Computed values

zinc blende AlP(110) [F-43m, #216] (9.7 Å slab) was studied in DFT-LDA (remark: doubtful: it includes the strain energy of another functional's geometry), where its surface energy per unit area equals 1.1 J m⁻².
A sheet of InS [R3m] (1 layer) was studied in PET-MAD-S 1.6+D3(BJ) (machine-learned potential), where its cleavage energy equals 0.3 J m⁻².
pilsenite (Bi₄Te₃) was studied in DFT-LDA, where its calculated E_LUMO − E_HOMO equals 0.114 eV.
Cu_Hg (next to 2 Se and 2 Te) in Hg₄SSe₂Te [Amm2, #38] (6.25% Cu doping) was studied in DFT-LDA, where its a-axis lattice constant equals 4.261 Å, its b-axis lattice constant equals 8.581 Å, its c-axis length equals 12.21 Å, its ⟨dNN⟩ (dopant site, 4-fold coordination) equals 2.405 Å and its relative variation of the volume per atom equals -2.514 %.
Within LAK, an isolated sheet of As₂Te₃ is found to have an E_vac − E_CBM of 3.9 eV.
Within DFT-LDA, the (010) surface of monoclinic ZrO2 [P21/c] (7.9 Å film) is found to have an E_vac − E_CBM of 1.9 eV. In the lab, ZrO2 (phase not stated) shows an electron affinity of 2.4 eV.
tetragonal GeO₂(100) (11.1 Å slab) was studied in LAK, where its E_vac − E_CBM equals 5.8 eV.
In₃AsSb₂ [Cmc2₁, #36] was studied in RPBE+D3, where its DOS near EF (about ±0.4 eV) equals 0.352 states/eV per atom.
HfSnS₄ [Imma, #74] was studied in DFT (PBE), where its mean atomic volume equals 24 Å³/atom.
TaNbN [P3m1, #156] was studied in MACE-MPA-0 (machine-learned potential), where its formation energy equals -0.9 eV per atom.
Within PBE+D3(BJ), I_Te in Mo₂S₂SeTe [P3m1, #156] (1 in every 4 substituted) is found to have a ΔE_sub of 0.8 eV.
Within r2SCAN+D3(BJ), S_Se⁰ (site 4 of 4) in WMoS₂Se₂ [Pm, #6] (24-atom cell, chemical potentials of the pure elements) is found to have an E_f of -0.5 eV.
Ga₂AlPAs₂ [Pm, #6] was studied in GFN1-xTB (tight binding), where its isotropic shear modulus μ (Hill approximation) equals 31.47 GPa and its E_VRH equals 79.81 GPa.
Within r2SCAN+SOC, a neutral Ta-on-W antisite in TaWN2 [Pmm2] (32-atom cell, from the pure elements) (remark: doubtful: it includes the strain energy of another functional's geometry) is found to have an E_f of -2.4 eV.
ST12 Si was studied in PET-MAD-S 1.6 (machine-learned potential), where its mean atomic volume equals 18 Å³/atom. Measurements on Si (Fd-3m) find a volume of 20.02 Å³/atom (diffraction).
B1 KF(001) (10.6 Å slab) was studied in SCAN, where its E_vac − E_CBM equals 0.3 eV.